{"formula": "cubic PtSb2", "sg": "Fm-3m, No. 225", "xc": "HSEsol", "remark": "without LO-TO splitting", "highest phonon wavenumber at q = 0 (without LO–TO splitting) [cm-1]": 135, "observed": "PtSb2 (Pa-3): highest zone-centre phonon = 202 cm⁻¹ (single crystal, 295 K, far-infrared reflectivity)"}
{"formula": "monoclinic MnMg2I6", "sg": "C2/m, No. 12", "xc": "rVV10", "remark": "without LO-TO splitting", "highest phonon wavenumber at q = 0 (without LO–TO splitting) [cm-1]": 234}
{"formula": "hexagonal InKSi", "sg": "P-6m2, No. 187", "xc": "DFT-PBEsol", "remark": "without LO-TO splitting", "highest phonon wavenumber at q = 0 (without LO–TO splitting) [cm-1]": 321}
{"formula": "cubic Ag3Pt", "sg": "Pm-3m, No. 221", "case": "+2% axial strain in the [001] direction", "xc": "DFT-r2SCAN", "remark": "without LO-TO splitting", "highest phonon wavenumber at q = 0 (without LO–TO splitting) [cm-1]": 176}